Simulation summary

Ba$_{3}$FeBi$_{2}$O$_{9}$ (barium iron bismuth oxide) (P$\bar{3}$m1, no. 164), at 1.5 gigapascals
functional: DFT (r2SCAN)
min. optical phonon freq. at Γ (imag. as negative): 77.55 cm^-1

Sr$_{2}$InTaO$_{6}$ (strontium indium tantalum oxide) (C2/m, no. 12), at the lattice parameters of Sr$_{2}$GaTaO$_{6}$
functional: hybrid DFT (HSE06)
calculated electronic band gap: 6.21 eV
expt.: unstrained Sr2InTaO6 (P21/c): band gap = 3.84 eV (powder, diffuse reflectance)

AuCl (gold(I) chloride) (I4$_{1}$/amd, no. 141)
functional: DFT (PBEsol)
volume per atom: 24.6 Å³/atom

SnCuGe (F-43m)
functional: DFT (r2SCAN)
remark: without LO-TO splitting
top zone-centre optical mode: 151 cm^-1

AuPd intermetallic (Pmmn, no. 59)
functional: AM05
calculated electronic band gap: 0.00 eV

CuAu3In8 (Pm-3m)
functional: rMS-RPBEl
remark: doubtful
enthalpy of mixing ΔH$_{mix}$ from the Fm$\bar{3}$m end members AuIn$_{2}$ and CuIn$_{2}$: -2.804 meV/atom

Sc3Co2Ga (P4/mmm)
functional: hybrid DFT (HSE06)
remark: doubtful; without LO-TO splitting
top zone-centre optical mode: 264 cm^-1

CdIn2GeO6 (R3)
functional: DFT (PBEsol)
volume per atom: 12.0 Å³/atom

ordered Sn$_{0.25}$Si$_{0.25}$Ge$_{0.5}$ (P3m1, no. 156)
functional: DFT (r2SCAN)
DOS within ~0.2 eV of E$_{F}$: 0.047 states/eV per atom

Na2Ga2OSe3 (C2)
functional: hybrid DFT (HSE06)
calculated E$_{g}$^dir: 2.978 eV

wurtzite zinc selenide (P6$_{3}$mc, no. 186), uniaxial strain ε = +3% along [1$\bar{1}$00]
functional: hybrid DFT (HSE06)
calculated E$_{g}$^dir: 2.349 eV
expt.: unstrained ZnSe (wurtzite, P63mc): band gap = 2.8 eV (300 K, direct)

Sr$_{4}$GeS$_{5}$ (I4, no. 79)
functional: DFT (r2SCAN)
calculated electronic band gap: 2.80 eV

SrCuZnGa$_{2}$ intermetallic (I$\bar{4}$m2, no. 119)
functional: PET-OMAD-S (machine-learned potential)
remark: without LO-TO splitting
top zone-centre optical mode: 205 cm^-1

Cu$_{2}$ZnSiSe$_{2}$Te$_{2}$ (Fmm2, no. 42), uniaxial strain ε = -1% along [001]
functional: hybrid DFT (HSE06)
calculated electronic band gap: 1.02 eV

ScZn$_{2}$Al intermetallic (P4/mmm, no. 123)
functional: PET-OMat-S (machine-learned potential)
E$_{form}$: -0.34 eV atom⁻¹

Mo$_{2}$AuC (molybdenum gold carbide) (R3m, no. 160)
functional: hybrid DFT (HSE06)
calculated electronic band gap: 0.00 eV

KRbNaBiF$_{6}$ (F$\bar{4}$3m, no. 216)
functional: r2SCAN+D3(BJ)
remark: doubtful: it includes the strain energy of another functional's geometry
E$_{form}$: -2.83 eV atom⁻¹

CaCu2SiTe4 (I-42m)
functional: DFT (PBEsol)
calculated electronic band gap: 0.81 eV

Hf$_{3}$SnO$_{8}$ (hafnium tin oxide) (P$\bar{4}$3m, no. 215)
functional: DFT (r2SCAN)
remark: without LO-TO splitting
top zone-centre optical mode: 740 cm^-1

Ta$_{3}$Mo$_{2}$Co intermetallic (P4/mmm, no. 123)
functional: EAM (force field)
c$_{44}$: 88.72 GPa
VRH Poisson's ratio: 0.334
v$_{L}$ (polycrystal): 4.623 km s⁻¹
transverse acoustic velocity v$_{T}$ in polycrystalline form: 2.306 km s⁻¹
θ$_{D}$ from elastic constants: 305.5 K

Sc$_{3}$AsS$_{2}$Se$_{4}$ (Cm, no. 8), uniaxial strain ε = +0.75% along [010]
functional: r2SCAN+D3(BJ)
remark: without LO-TO splitting
top zone-centre optical mode: 326 cm^-1

MnSb$_{2}$ (manganese diantimonide) (I4/mcm, no. 140)
functional: hybrid DFT (HSE06)
E$_{form}$: -0.01 eV atom⁻¹

Mg$_{6}$Te$_{5}$S (Pm, no. 6)
functional: DFT (r2SCAN)
hole conductivity effective mass (directional harmonic mean): 0.572 m₀
highest phonon frequency at q = 0 for the cell used in the calculation: 326.1 cm^-1
enthalpy of mixing ΔH$_{mix}$ from the R3m end members MgS and MgTe: 27.31 meV/atom

Li$_{2}$LuO$_{6}$Br (R$\bar{3}$, no. 148), at 8 gigapascals
functional: HSEsol
calculated electronic band gap: 3.54 eV

PN$_{2}$F$_{5}$ (P1, no. 1)
functional: SevenNet-l3i5+D3(BJ) (machine-learned potential)
remark: doubtful: it relaxed to a cell whose proportions differ from the given one's by over 8%; without LO-TO splitting
top zone-centre optical mode: 2400 cm^-1

MgCdSTe (R3m, no. 160)
functional: revTPSS
E$_{form}$: -0.80 eV atom⁻¹

TiNb2Si2 (P4/mbm)
functional: PET-MAD-S 1.6 (machine-learned potential)
Hill shear modulus: 111.6 GPa
Young's modulus (Voigt–Reuss–Hill average): 271.5 GPa
c$_{11}$: 305.9 GPa
c$_{12}$: 86.45 GPa
c$_{13}$: 90.20 GPa
c$_{33}$: 288.6 GPa

RbGe (rubidium germanide) (P$\bar{6}$2m, no. 189)
functional: GW (G0W0 from PBEsol)
calculated electronic band gap: 2.23 eV

NbAu intermetallic (P4/nmm, no. 129)
functional: rev-vdW-DF2
min. optical phonon freq. at Γ (imag. as negative): 45.40 cm^-1

MgScPdSn intermetallic (F$\bar{4}$3m, no. 216)
functional: DFT (r2SCAN)
remark: without LO-TO splitting
top zone-centre optical mode: 234 cm^-1

ScLaCuGa intermetallic (F$\bar{4}$3m, no. 216)
functional: PET-MAD-S 1.6 (machine-learned potential)
volume per atom: 21.9 Å³/atom

ordered Ba$_{0.5}$Ca$_{0.5}$Se$_{3}$ (Amm2, no. 38)
functional: r2SCAN+rVV10
remark: doubtful: the cell and its end members may not have kept one structure
enthalpy of mixing ΔH$_{mix}$ from the Cmcm end members BaSe$_{3}$ and CaSe$_{3}$: 28.67 meV/atom